Calculated properties

* RhIn4 in P4/mmm, (001) surface, 17.9 Å film: TASK density of electronic states g(E) within roughly 0.2 eV on either side of the Fermi level 0.420 states/eV per atom
* Ba2GeO4 in P2_1/m: r2SCAN+SOC theoretical maximum bandgap in the neighbourhood of the Fermi energy 4.575 eV, theoretical HOMO-LUMO gap 4.575 eV
* CuGa3Sc2 in P3m1: r2SCAN+D3(BJ)-ATM atomic volume 17.0 Å3/atom
* BeHg2Te3 in Cm, cadmium replacing mercury, 1/12 substitution: DSH theoretical maximum bandgap in the neighbourhood of the Fermi energy 1.412 eV, theoretical HOMO-LUMO gap 1.412 eV
* (10-10)-oriented AuPt surface in P6_3/mmc, film 7.3 angstroms in thickness: HSE06 (remark: doubtful) vacuum work function 5.60 eV
* Na3Ca2TaO6 in Fddd, N substituting for O (site 1 of 2), 1 in 12: B3LYP theoretical maximum bandgap in the neighbourhood of the Fermi energy 2.596 eV, theoretical HOMO-LUMO gap 2.595 eV, total spin moment per cell 1 Bohr magnetons, maximum atom-resolved spin moment 0.701 Bohr magnetons
* Li2S3Si in Cc: HSE06 theoretical band gap 4.35 eV
* BaCu2Se2 in Pnma, (001) surface, 21.3 Å film: AM05 (remark: doubtful: it includes the strain energy of another functional's geometry) E_surf 0.73 J/m²
* AgAu2CuIn2 in P-4m2: r2SCAN cell parameter a 4.231 Å, cell parameter along the c axis 7.023 Å
* GeNbSiTa2Zr in Imm2: MACE-MPA-0 (machine-learned potential) frequency of the highest optical mode at Γ in the computed cell 355.8 cm^-1, ZrNbTa2Ge2–ZrNbTa2Si2 mixing energy (P4mm endmembers as reference) -1.200 meV/atom
* BaAgP in P63/mmc, (11-20) surface, 8.9 Å film: PBEsol E_surf 0.84 J/m²
* Heusler NbCo2Al in Fm-3m, Cd substituting for Co, 6.25% Cd: PBEsol cell parameter a 5.939 Å, ⟨dNN⟩ (dopant site, 8-fold coordination) 2.671 Å, relative change in mean atomic volume 2.478 %
* Pb3Se2SnTe2 in P4mm, silver replacing tin, 1/4 substitution: TASK theoretical maximum bandgap in the neighbourhood of the Fermi energy 0.375 eV, theoretical HOMO-LUMO gap 0.000 eV
* CaMn2NP, (100) slab, thickness ≈ 7 Å, indices referred to the ordered cell, Ni substituted for the outermost Mn: PBEsol vacuum work function 4.06 eV
* (100)-oriented InN6Sc2Y3 surface in C2/m, film 5.0 angstroms in thickness: r2SCAN+D3(BJ) E_surf 3.20 J/m²
* Au2RhY in P4/mmm, strontium replacing yttrium, 1/8 substitution: MACE-MPA-0 (machine-learned potential) ΔE_sub 1.66 eV
* Ni6CoPt in P-6m2: EAM (force field) atomic volume 11.1 Å3/atom
* FeMn5 in Cmmm: r2SCAN (remark: doubtful) density of electronic states g(E) within roughly 0.2 eV on either side of the Fermi level 0.772 states/eV per atom, spin polarization ratio near the Fermi energy -8.55 %, maximum atom-resolved spin moment 2.858 Bohr magnetons
* GaNiPt4 in Cmmm: PET-OMat-S (machine-learned potential) GH 62.53 GPa, isotropic Young's modulus in the Voigt–Reuss–Hill (VRH) scheme 170.9 GPa, polycrystalline Poisson's ratio ν (Hill average) 0.367, longitudinal wave velocity of the polycrystalline aggregate 4.149 km/s, polycrystalline transverse sound velocity 1.903 km/s, θD^el 261.4 K
* CaCu2Ge2Sc in P-3m1, neutral copper antisite on the scandium site, supercell of 24 atoms: r2SCAN+SOC density of electronic states g(E) within roughly 0.4 eV on either side of the Fermi level 0.370 states/eV per atom
* Co2Si3Ge in Pn-3m: PBEsol density of electronic states g(E) within roughly 0.4 eV on either side of the Fermi level 0.351 states/eV per atom, frequency of the highest optical mode at Γ in the computed cell 360.4 cm^-1, CoSi2–CoGe2 mixing energy (Fm-3m endmembers as reference) 33.67 meV/atom
* Sc10Ge3Te3 in P-62m, neutral Ge-on-Te antisite, 32-atom cell: PBEsol density of electronic states g(E) within roughly 0.4 eV on either side of the Fermi level 0.796 states/eV per atom
* AlAs3Ga4P2 in P1, neutral missing gallium atom (site 3 of 4), supercell of 30 atoms: r2SCAN (remark: doubtful: the moment doesn't fit the electron count, so bands are partly filled on this k-mesh) total spin moment per cell 1.151 Bohr magnetons, maximum atom-resolved spin moment 0.179 Bohr magnetons
* Ti2Rh in I4/mmm, (110) surface, 4.3 Å film: PET-OMat-S (machine-learned potential) E_surf 1.79 J/m²
* (010)-oriented BiLa6Se5 surface in C2/m, film 13.0 angstroms in thickness: PBEsol vacuum work function 2.43 eV
* (010)-oriented SZr3 surface in Cmcm, film 10.0 angstroms in thickness: r2SCAN density of electronic states g(E) within roughly 0.2 eV on either side of the Fermi level 0.954 states/eV per atom
* NbNi4Al5 in P4/mmm, (101) surface, 8.4 Å film: r2SCAN E_surf 2.43 J/m²
* GaP3Se4Y8 in R-3m, neutral missing phosphorus atom, vs. pure elements, 32 atoms/cell: r2SCAN+SOC (remark: doubtful: it includes the strain energy of another functional's geometry) formation enthalpy 4.51 eV
* Mg4SrZn in Pmma, neutral missing strontium atom, vs. pure elements, 48 atoms/cell: PBEsol formation enthalpy 2.08 eV
* Al7Y3Zn2 in R-3m, neutral aluminum antisite on the zinc site, supercell of 48 atoms: PBEsol (remark: doubtful) density of electronic states g(E) within roughly 0.4 eV on either side of the Fermi level 0.358 states/eV per atom
* Pb8Se5Sn2Te5 in P1, sulfur replacing tellurium (site 2 of 5), 1/10 substitution: HISS theoretical maximum bandgap in the neighbourhood of the Fermi energy 0.648 eV, theoretical HOMO-LUMO gap 0.648 eV
* As2Zn in P4_32_12: r2SCAN atomic volume 23.3 Å3/atom; vs expt.: As2Zn (P21/c): volume = 23.29 Å³/atom (diffraction)